First-principles data

Ca2NiMoO6 [Fm-3m, #225] / PBE+U / net magnetic moment μ: 0.20 μB/atom
CoSnF6 [Fm-3m, #225] / DFT-r2SCAN / spin polarization P close to the Fermi level: -100 % / maximum atom-resolved spin moment: 2.615 μ_B
Sn4C9Si3 [P3m1, #156], external pressure of 2 GPa / rVV10 / average volume per atom: 13.0 A^3/atom
NiPd [P-6m2, #187] / DFT-PBEsol (remark: without LO-TO splitting) / top zone-centre optical mode: 262 cm-1
Hf2ZrNb2N5 [Immm, #71] / SevenNet-0 (machine-learned potential) (remark: without LO-TO splitting) / top zone-centre optical mode: 522 cm-1
Zn5S2Se2Te [I-4m2, #119] / Stillinger-Weber (force field) / bulk modulus B0: 84 GPa
CoPd [P-6m2, #187], under uniaxial strain of +0.75% in the [0001] direction / MACE-MPA-0 (machine-learned potential) / average volume per atom: 13.5 A^3/atom
KLuS2 [R-3m] / revPBE+D3(BJ) / computed E_gap: 2.31 eV; vs lab value: optical gap = 4.03 eV (at room temperature, by photoluminescence excitation, on Eu-doped single-crystalline platelets)
palladium disulfide [Pbca, #61] / DFT-PBE (remark: doubtful: it includes the strain energy of another functional's geometry) / formation energy: -0.25 eV atom⁻¹; vs lab value: formation enthalpy = -18.7 kcal/mol (298 K)
Cr2Rh2O7 [Fd-3m, #227] / PBE+U / maximum atom-resolved spin moment: 2.830 μ_B
Zn2SnGeN4 [Pc, #7], under biaxial strain of -0.5% in the (010) plane / PET-OMat-S (machine-learned potential) / average volume per atom: 12.8 A^3/atom
Mg6SSe5 [R3, #146] / DFT-PBEsol / formation energy: -1.25 eV atom⁻¹